DFT (LDA) predicts that Heusler Co$_2$FeSi (+3.6% shear deformation between [001] and [110]) has a magnetic moment of 1.25 μB/atom. Experimentally, unstrained Co2FeSi (L2_1 Heusler, Fm-3m) has a saturation moment per atom of 1.5 μB.
PET-OMat-S (machine-learned potential) predicts that NbMnCoPt (Pmmm) has an isotropic shear modulus μ (Hill approximation) of 94.95 GPa, a Young's modulus (Voigt–Reuss–Hill average) of 230.4 GPa, a Hill-averaged Poisson ratio of 0.213, a polycrystalline longitudinal sound velocity of 4.653 km s⁻¹, a polycrystalline shear wave velocity of 2.809 km s⁻¹ and a Debye characteristic temperature from elastic data of 384.9 K.
r²SCAN-L gives orthorhombic BaCu$_2$Se$_2$ (ε$_{biax}$ = +2.4% in the (001) plane) a computed lowest direct band-gap energy E$_{dir}$ of 0.811 eV. As measured, BaCu2Se2 (Pnma) has an optical gap of 1.8 eV (roughly, at room temperature, by optical transmission and diffuse reflectance, on a polycrystal).
DFT-PBEsol predicts that La$_5$YSe$_4$ (I4/m) has a computed band-gap energy of 0.00 eV.
BLYP gives ScHfAu$_4$ (C2/m) a density of states within about 0.2 eV of the Fermi energy of 0.259 states/eV per atom.
SCAN+rVV10 predicts that Nd$_2$Cu$_2$Cd (Immm) has a magnetic moment of 1.45 μB/atom.
DFT-PBEsol predicts that Al$_2$Ga$_2$BP$_5$ (R3m) (R3m chemical order, 43% hetero-pairs) has a V/N of 18.5 Å³/atom.
hybrid DFT (HSE06) predicts that Cs$_2$Sr$_2$PAs (P4mm) ((001) plane strained biaxially by -2.25%, remaining dimensions unchanged) has an avg. NN distance r$_{NN}$ of 3.219 Å, a shortest center-to-vertex distance in the Cs coordination polyhedron of 3.534 Å and a longest Cs–neighbour distance in the first coordination sphere of 3.554 Å.